DFT results

Task: estimate the r²SCAN result for monoclinic Zn$_5$Mg$_3$S$_5$Se$_3$ (Pm, #6).
Answer: unit-cell parameter a 6.866 angstrom, b-axis length 3.957 angstrom and length of lattice vector c 12.92 angstrom

Q: What does r²SCAN give for K replacing Nb in hexagonal Nb$_3$S$_4$ (niobium sulfide) (P6$_3$/m, #176) (1 out of 12)?
A: The unit-cell parameter a is 9.668 angstrom, the length of lattice vector c is 3.453 angstrom, the average nearest-neighbor distance at the 8-coordinate dopant site is 3.012 angstrom and the relative change in mean atomic volume is 6.904 %.

Q: What does r²SCAN give for rhombohedral Pb$_4$Mg$_3$S$_3$Se$_4$ (R3m, #160)?
A: The unit-cell parameter a is 4.055 angstrom and the length of lattice vector c is 71.65 angstrom.

Task: estimate the r²SCAN result for Sb replacing Te (next to 2 Cd and 2 Zn) in orthorhombic Zn$_2$Cd$_3$SeTe$_4$ (F222, #22) (1 out of 12).
Answer: unit-cell parameter a 6.227 angstrom, b-axis length 6.250 angstrom, length of lattice vector c 31.92 angstrom, average nearest-neighbor distance at the 4-coordinate dopant site 2.679 angstrom and relative change in mean atomic volume -0.203 %

Q: What does r²SCAN give for cubic Ba$_6$HfO$_8$ (barium hafnium oxide) (Fm-3m, #225)?
A: The unit-cell parameter a is 10.75 angstrom.

Q: What does GGA-PBEsol give for rhombohedral FeCo$_3$Ni$_3$ intermetallic (R3m, #160)?
A: The unit-cell parameter a is 2.448 angstrom, the length of lattice vector c is 42.44 angstrom, the mass per unit volume is 9.242 g/cm3, the mean NN distance is 2.448 angstrom and the minimum atomic pair distance r$_{min}$ is 2.448 angstrom.

Task: estimate the GGA-PBEsol result for tetragonal Ni2NdP2 (I4/mmm).
Answer: unit-cell parameter a 3.865 angstrom, length of lattice vector c 9.466 angstrom, mass per unit volume 7.600 g/cm3, mean NN distance 2.408 angstrom and minimum atomic pair distance r$_{min}$ 2.265 angstrom
Measurements on Ni2NdP2 (I4/mmm) find a = 3.942, c = 9.461 Å.

Task: estimate the r²SCAN result for In7N6As (P1).
Answer: unit-cell parameter a 3.611 angstrom, b-axis length 8.124 angstrom and length of lattice vector c 8.948 angstrom

Q: What does r²SCAN give for Al replacing Ag in chalcopyrite silver gallium telluride (x_Al = 10%)?
A: The unit-cell parameter a is 6.349 angstrom, the length of lattice vector c is 12.34 angstrom, the average nearest-neighbor distance at the 4-coordinate dopant site is 2.672 angstrom and the relative change in mean atomic volume is 1.263 %.

Q: What does r²SCAN give for AgZn2GaSe4 (Pm)?
A: The unit-cell parameter a is 6.748 angstrom, the b-axis length is 3.999 angstrom and the length of lattice vector c is 7.108 angstrom.

Q: What does r²SCAN give for N substituting for S (next to 4 Ge and 2 Sn) in SnGe2STe2 (Pm) (1 in 4)?
A: The unit-cell parameter a is 7.454 angstrom, the b-axis length is 4.042 angstrom, the length of lattice vector c is 11.09 angstrom, the average nearest-neighbor distance at the 6-coordinate dopant site is 2.775 angstrom and the relative change in mean atomic volume is -2.542 %.

Q: What does r²SCAN give for rhombohedral TaCoNiSi$_3$ (tantalum cobalt nickel silicide) (R3m, #160)?
A: The unit-cell parameter a is 3.858 angstrom, the length of lattice vector c is 19.38 angstrom, the mass per unit volume is 7.634 g/cm3, the mean NN distance is 2.341 angstrom and the minimum atomic pair distance r$_{min}$ is 2.301 angstrom.

Task: estimate the r²SCAN result for tetragonal Ba$_2$CuAu$_4$Sb$_3$ (barium copper gold antimonide) (P-4m2, #115).
Answer: unit-cell parameter a 4.787 angstrom, length of lattice vector c 11.02 angstrom, mass per unit volume 9.807 g/cm3, mean NN distance 2.921 angstrom and mean Cu–neighbor distance (4 nearest neighbors) 2.706 angstrom

Task: estimate the r²SCAN result for Ga replacing Pt (site 3 of 3) in tetragonal PtS (platinum(II) sulfide) (P4$_2$/m, #84) (1 out of 16).
Answer: unit-cell parameter a 6.465 angstrom, length of lattice vector c 6.645 angstrom, average nearest-neighbor distance at the 4-coordinate dopant site 2.486 angstrom and relative change in mean atomic volume 0.908 %

Task: estimate the r²SCAN result for Hf replacing vanadium in tetragonal Ta$_2$VSi$_2$ (tantalum vanadium silicide) (P4/mbm, #127) (1 out of 6).
Answer: unit-cell parameter a 6.537 angstrom, length of lattice vector c 3.527 angstrom, average nearest-neighbor distance at the 4-coordinate dopant site 2.628 angstrom and relative change in mean atomic volume 1.625 %

Q: What does r²SCAN give for Li replacing Si in trigonal TaSi$_2$ (tantalum disilicide) (P3$_2$12, #153) (1 out of 18)?
A: The unit-cell parameter a is 4.778 angstrom, the length of lattice vector c is 6.587 angstrom, the average nearest-neighbor distance at the 14-coordinate dopant site is 2.834 angstrom and the relative change in mean atomic volume is 0.420 %.